YbZn2 (Imma): theory against experiment

Volume
- calculated, DFT-r2SCAN: 19.6 Å³/atom
- experiment: 21.13 Å³/atom (diffraction)